At the DFT (r2SCAN) level, Nb2TaCN2 [Amm2] shows a volume per atom of 11.0 Å³/atom. According to DFT (PBE), TiTaSi4 [P21/m] has a volume per atom of 14.8 Å³/atom. According to DFT (LDA), hcp Mg [P63/mmc] has a volume per atom of 21.5 Å³/atom. When it is measured, the volume is 23.24 Å³/atom (diffraction). At the PET-OMAD-S (machine-learned potential) level, Ta3CN2 [Imm2] shows a volume per atom of 11.5 Å³/atom. At the PW91 level, B1 aluminum nitride shows a volume per atom of 8.5 Å³/atom. In experiments on AlN (P63mc), the volume is 10.43 Å³/atom (diffraction). According to MACE-MPA-0 (machine-learned potential), the aluminum gallium oxide AlGa3O6 [R3] has a volume per atom of 9.6 Å³/atom. At the DFT (r2SCAN) level, the hafnium titanium vanadium hydride HfTiV4H8 [I-4] shows a volume per atom of 7.8 Å³/atom. At the PET-OMat-S (machine-learned potential) level, Mg3ZnSe4 [Pm-3m] shows a volume per atom of 20.6 Å³/atom.